DFT results

- MgCd3O4 (space group Cmmm): DFT (r2SCAN) formation energy -1.6 eV per atom
- Ga₇Te₁₀ (space group R32): r2SCAN+rVV10 formation energy -0.4 eV per atom [observed: formation enthalpy -0.584 eV per atom (relying on a tabulated enthalpy of Ga₂Te₃, at 298 K, by the electromotive force method)]
- CdCu₂SiTeSe₃ (space group Cm): DFT (r2SCAN) formation energy -0.4 eV per atom
- Hg3CdTe4 (space group Pmn21): r2SCAN+rVV10 formation energy -0.2 eV per atom
- MnCsI₃ (space group P6₃/mmc): r2SCAN+U+rVV10 formation energy -1.3 eV per atom
- Cr₂C (space group Pnnm): DFT (r2SCAN) formation energy 0.0 eV per atom
- Ge₂BF₇ (space group Pnma): r2SCAN+rVV10 formation energy -2.6 eV per atom
- Cu₂RbI₃ (space group Cmcm): r2SCAN+rVV10 formation energy -0.7 eV per atom
- scheelite-type LuLiF₄: DFT (r2SCAN) formation energy -4.0 eV per atom
- YNaO₂ (space group C2/c): DFT (r2SCAN) formation energy -3.1 eV per atom
- alpha-CrCdO₄: DFT (r2SCAN) formation energy -1.7 eV per atom
- K3V3O8 (space group P-3m1): r2SCAN+U formation energy -2.5 eV per atom
- PtCoSr₃O₆ (space group C2/c): r2SCAN+U formation energy -2.3 eV per atom
- TaAg₃Se₂S₂ (space group Cmm2): r2SCAN+rVV10 formation energy -0.5 eV per atom
- ordered In₂Se₂.₅S₀.₅ (space group C2/m): r2SCAN+rVV10 formation energy -0.6 eV per atom
- GeF₃ (space group Fm-3m): DFT (r2SCAN) formation energy -2.4 eV per atom
- AgBO₂ (space group Cc): DFT (r2SCAN) formation energy -1.6 eV per atom
- Ce7Ir3 (space group P63mc): DFT (r2SCAN) formation energy -0.6 eV per atom
- Pb6Se5 (space group C2/m): r2SCAN+rVV10 formation energy -0.5 eV per atom
- PdHo₂BaO₅ (space group P4/mbm): DFT (r2SCAN) formation energy -3.0 eV per atom
- CuCN₂ (space group Cmcm): r2SCAN+rVV10 formation energy 0.3 eV per atom
- Ca2TeO5 (space group C2/c): DFT (r2SCAN) formation energy -2.4 eV per atom
- Fe₂Ba₃O₈ (space group C2/m): r2SCAN+U formation energy -2.1 eV per atom
- Yb2RuH6 (space group Fm-3m): DFT (r2SCAN) formation energy -0.7 eV per atom